copper nickel oxide Cu<sub>3</sub>NiO<sub>5</sub> (C2/c, monoclinic) / r2SCAN+U / formation energy -0.84 eV/atom
Zr<sub>2</sub>Ir<sub>2</sub>SbAs (P-4m2, tetragonal), compare: mixture / DFT (LDA) / volume in LDA 19.43 Å³ per atom / formation energy in LDA -0.933 eV per atom
calcium magnesium germanide CaMgGe (Pnma, orthorhombic) / DFT-r2SCAN / volume 23.1 Å³/atom
copper mercury oxide CuHgO<sub>2</sub> (I4<sub>1</sub>/a, tetragonal) / DFT-HSE06 / mean altermagnetic splitting in HSE06 0.079 eV
copper niobium tungsten oxide Cu<sub>4</sub>Nb<sub>3</sub>WO<sub>12</sub> (Cm, monoclinic) / DFT-r2SCAN / formation energy -2.00 eV/atom
beta-V<sub>2</sub>O<sub>5</sub> / a learned potential, on slabs that it relaxed and DFT didn't / mean surface energy of the equilibrium shape, from slabs that a learned potential relaxed and DFT didn't 0.39 J/m² / share of the equilibrium shape on its main form of face, from slabs that a learned potential relaxed and DFT didn't 51 % / flatness of the equilibrium shape, from slabs that a learned potential relaxed and DFT didn't 2.02 / elongation of the equilibrium shape, from slabs that a learned potential relaxed and DFT didn't 1.71 / sphericity of the equilibrium shape, from slabs that a learned potential relaxed and DFT didn't 0.77
calcium iron arsenide CaFe<sub>8</sub>As<sub>24</sub> (Pm-3, cubic), no spin / DFT-r2SCAN / volume 17.1 Å³/atom
lithium protactinium uranium oxide LiPaUO<sub>6</sub> (Pbcn, orthorhombic) / DFT-r2SCAN / volume 12.2 Å³/atom
beta-Ga<sub>2</sub>O<sub>3</sub> / DFT-r2SCAN / shear modulus 80 GPa / Young's modulus 208 GPa [measured: shear modulus = 88 GPa (β, 298 K, Voigt average of measured single-crystal stiffnesses), Young's modulus = 209.3 GPa (single crystal, resonant ultrasound spectroscopy)]
NbPO<sub>5</sub> (C2/c, monoclinic), (101) surface / DFT-r2SCAN / surface energy 0.30 J/m2
intermetallic Cs<sub>3</sub>Au<sub>3</sub>Bi<sub>2</sub> (R-3m, rhombohedral) / DFT-r2SCAN / volume 38.7 Å³/atom
Cu3(PO4)2 (P21/c) / DFT-HSE06 / theoretical least direct gap 3.70 eV